Computed values

## TlCuZrSe₃ [Cmcm]
GGA-PBE results
calculated minimum direct band gap: 0.31 eV

## lead bismuth oxyiodide [I4mm]
HSE06 results
calculated minimum direct band gap: 3.08 eV
density ρ: 8.45 g/cm^3
E_compound − E_competing phases: 18 meV/atom

## CrSbS3 [Pnma]
HSE06 results
calculated minimum direct band gap: 2.15 eV

## PdO(OH) [P2₁]
HSE06 results
calculated minimum direct band gap: 1.20 eV
density ρ: 6.54 g/cm^3
E_compound − E_competing phases: 137 meV/atom

## KMo₂Br₇ [Fmm2]
HSE06 results
calculated minimum direct band gap: 2.55 eV
density ρ: 4.19 g/cm^3

## arsenic trioxide [C2]
HSE06 results
calculated minimum direct band gap: 5.21 eV
measured: As2O3 (monoclinic, P21/c): band gap 4.0 eV

## ZnGeS₂ [P6₃mc]
HSE06 results
calculated minimum direct band gap: 2.07 eV

## AgMnF5 [C2/c]
r²SCAN results
calculated minimum direct band gap: 0.52 eV

## YCuS₂ [Pnma]
HSE06 results
calculated minimum direct band gap: 2.74 eV

## SrNiF4 [Cmc21]
r²SCAN results
calculated minimum direct band gap: 3.48 eV

## cubic perovskite strontium manganite
HSE06 results
calculated minimum direct band gap: 1.94 eV
measured: SrMnO3 (4H hexagonal perovskite, P63/mmc): band gap 2.5 eV (film, UV-Vis transmission)

## RbFeSiO₄ [P6₃]
GGA-PBE results
calculated minimum direct band gap: 1.84 eV

## RbLiBeF₄ [Pna2₁]
PBE0 results
calculated minimum direct band gap: 9.76 eV
density ρ: 2.88 g/cm^3
E_compound − E_competing phases: -8 meV/atom

## HgAuSF [C2/c]
HSE06 results
calculated minimum direct band gap: 1.68 eV

## MgCoO2 [I-42d]
r2SCAN+U results
calculated minimum direct band gap: 2.37 eV

## Ba2BiI [R-3m]
HSE06 results
calculated minimum direct band gap: 1.60 eV
density ρ: 5.32 g/cm^3